Pb2ZrNbO6 [P4/mmm, No. 123]
functional: DFT-LDA
average DOS within approximately ±0.2 eV of the Fermi level: 0.384 states/eV per atom

w-BN [P63mc, No. 186]
functional: PET-OMAD-S (machine-learned potential)
c44: 313.9 GPa
Poisson's ratio (Hill): 0.129
Vickers hardness (empirical model): 54.45 GPa
longitudinal wave velocity of the polycrystalline aggregate: 15.53 km s⁻¹
aggregate shear-wave velocity VS: 10.14 km s⁻¹
Debye temperature from elastic constants: 1834 K
experimental value: Knoop hardness = 3400 kgf/mm² (wurtzite), longitudinal speed of sound = 16000 m/s, or 16 km/s (wurtzite, orientational average, inelastic X-ray scattering), transverse speed of sound = 11.45 km/s (wurtzite, orientational average, inelastic X-ray scattering), Debye temperature = 1460 K (w-BN (wurtzite)); BN (cubic, F-43m): Poisson's ratio = 0.12

ordered Ga0.5Al0.5P0.5As0.5 [Pmm2, No. 25], -0.5% biaxial strain in the (001) plane
functional: GGA-PBEsol
E_strain: 0.452 meV atom⁻¹
average in-plane stress (tensile positive): -0.622 GPa

B2 CuPd, +1% biaxial strain in the (001) plane
functional: MEAM (force field)
lowest optical phonon frequency at Γ (imaginary shown as negative): 170.9 cm⁻¹

K2CoI4 [P21/m, No. 11], +1.6% biaxial strain in the (001) plane
functional: optB88-vdW
maximum local spin moment: 2.332 Bohr magnetons

Cd2PtZn [P4/mmm, No. 123]
functional: r2SCAN meta-GGA
average DOS within approximately ±0.2 eV of the Fermi level: 0.346 states/eV per atom
mean Fermi speed: 9.513 10⁵ m/s

Hf3ZrSe7Te, sheet, +2.4% biaxial strain in its plane
functional: GGA-PBEsol
E_strain: 9.742 meV atom⁻¹
avg. in-plane σ2D (tension > 0): 1.659 N/m

Zr2PtNi [P4/mmm, No. 123]
functional: GGA-PBE
average DOS within approximately ±0.2 eV of the Fermi level: 1.109 states/eV per atom
mean Fermi speed: 3.998 10⁵ m/s

Rb4PtPdC4 [P-3m1, No. 164], +1.5% biaxial strain in the (0001) plane
functional: GGA-PBEsol
E_strain: 1.764 meV atom⁻¹
average in-plane stress (tensile positive): 0.758 GPa

Ti2NiAl5 [P2, No. 3], at 16 GPa
functional: MACE-MPA-0 (machine-learned potential)
volume per atom: 14 A^3/atom

ordered Zr0.5Ti0.5Si [Pmn21, No. 31]
functional: GGA-PBEsol
average DOS within approximately ±0.2 eV of the Fermi level: 0.293 states/eV per atom

Cs3VGe2O7 [C2/c, No. 15]
functional: r2SCAN meta-GGA
magnetic moment: 0.0 μB per atom

Li2PbPAs [P4mm, No. 99]
functional: DFT-LDA
average DOS within approximately ±0.2 eV of the Fermi level: 0.408 states/eV per atom

Mg2PdZn [P4/mmm], -2% uniaxial strain along [110]
functional: GGA-PBEsol
lowest optical phonon frequency at Γ (imaginary shown as negative): 104.2 cm⁻¹

GaCl2 [Pnna, No. 52], +3% biaxial strain in the (001) plane
functional: PET-OMat-S (machine-learned potential)
volume per atom: 33 A^3/atom
experimental value: unstrained GaCl2 (Pnna): volume = 27.92 Å³/atom (diffraction)

GaAl5PAs5 [Cm, No. 8], on the lattice of InAl5PAs5
functional: DFT-LDA
calculated Eg: 1.3 eV

YGaAl2N4 [P-42m, No. 111], +1% uniaxial strain along [001]
functional: GGA-PBEsol
electron effective mass m*: 0.23 m_e

InS [P63/mmc]
functional: DFT-LDA
hole effective mass mh* harmonically averaged over directions: 0.216 m_e
G_VRH: 18.83 GPa
polycrystalline Young's modulus (Hill): 48.33 GPa
c11: 80.46 GPa
c12: 29.03 GPa

ScGa2BN4 [P3m1, No. 156], on the lattice of ScAl2BN4
functional: GW (G₀W₀@PBE)
calculated Eg: 3.5 eV

cubic perovskite BaBiO3, started as R32
functional: GGA-PBE
formation energy from the elements: -1.7 eV per atom

PtBiTe [P213], +1% biaxial strain in the (001) plane
functional: GGA-PBE
average DOS within approximately ±0.4 eV of the Fermi level: 0.465 states/eV per atom
E_strain: 2.276 meV atom⁻¹
average in-plane stress (tensile positive): 1.417 GPa

Ca2FeNbO6 [P4/mmm, No. 123]
functional: GGA-PBE
ρ: 4.453 g/cc
⟨dNN⟩: 2.080 Å
cell length a: 3.917 Å
unit-cell parameter c: 7.896 Å
average distance from the Fe site to its 6 nearest neighbors: 1.966 Å

zinc blende Si0.5Ge0.5 [F-43m, No. 216]
functional: GFN1-xTB (tight binding)
G_VRH: 39.11 GPa
polycrystalline Young's modulus (Hill): 100.2 GPa
ΔE (vs. P3m1 phase): 10.54 meV atom⁻¹
Poisson's ratio (Hill): 0.281
Vickers hardness (empirical model): 5.906 GPa

K5AgSe3 [P-62m, No. 189]
functional: GGA-PBEsol
remark: doubtful
average high-frequency dielectric constant: 4.337
static refractive index n(0) averaged over directions: 2.083